DFT results

tin(II) selenide in P3m1, +2.4% biaxial strain in the (0001) plane
functional: rVV10
remark: doubtful: it relaxed to a cell whose proportions differ from the given one's by over 8%
energy difference ΔE with respect to the unstrained lattice: 4.886 meV atom⁻¹
direction-averaged in-plane stress σ_ip (positive for tension): 1.102 GPa

titanium tantalum molybdenum germanide TiTaMo2Ge2 in P4mm
functional: PBEsol
remark: without LO-TO splitting
highest-frequency Γ mode without LO–TO splitting: 275 cm-1

CsScCdBr6 in P312
functional: HSE06
softest optical mode frequency at q = 0 (negative if unstable): 32.78 cm-1

ClCsO6Ti in P312, +2.4% biaxial strain in the (0001) plane, other dimensions held
functional: PBEsol
remark: doubtful
relative permittivity ε_r (electronic contribution, averaged over directions): 4.054
isotropically averaged refractive index n(λ → ∞): 2.013

Rb2AgAlI6 in Fm-3m
functional: PBEsol
volume per atom: 37.1 Å³ per atom

Sc2InS in R3m
functional: LDA
calculated VBM–CBM gap: 0.00 eV

MoO3-II in P21/m
functional: r²SCAN+rVV10
volume per atom: 12.3 Å³ per atom
expt.: MoO3 (Pnma): volume = 12.69 Å³/atom (diffraction)

C4NbSi3 in P3m1
functional: HSE06
density of states within about 0.2 eV of the Fermi energy: 0.265 states/eV per atom

In3Ga2Al2As7 in I-4m2
functional: r2SCAN
direction-averaged hole mass m_h (harmonic mean): 0.139 m0

orthorhombic zinc silicon nitride, +5.4% shear strain between [001] and [100]
functional: r²SCAN+D3(BJ)-ATM
calculated minimum vertical band gap: 4.127 eV

CdZn4Se2Te3 in R3m
functional: DD-RSH-CAM
calculated minimum vertical band gap: 1.904 eV

scandium indium nitride Sc3In2N5 in R-3m
functional: PET-OMAD-S (machine-learned potential)
remark: without LO-TO splitting
highest-frequency Γ mode without LO–TO splitting: 630 cm-1

magnesium copper zinc oxide MgCu2Zn2O5 in R3m
functional: PBEsol+DMFT
max. long-lived d moment (PM state): 0.946 Bohr magnetons
maximum equal-time d-shell moment: 0.977 Bohr magnetons

Ag2HfLiNaS4 in P-42m, -2% biaxial strain in the (001) plane
functional: GW (G₀W₀@r²SCAN)
calculated minimum vertical band gap: 3.811 eV

ZrTiTe4 in P2/m, at 1.5 GPa
functional: HSE06+D3(BJ)
softest optical mode frequency at q = 0 (negative if unstable): 79.18 cm-1

potassium barium gallium oxide KBaGaO3 in C2/m
functional: HSE06
calculated VBM–CBM gap: 3.77 eV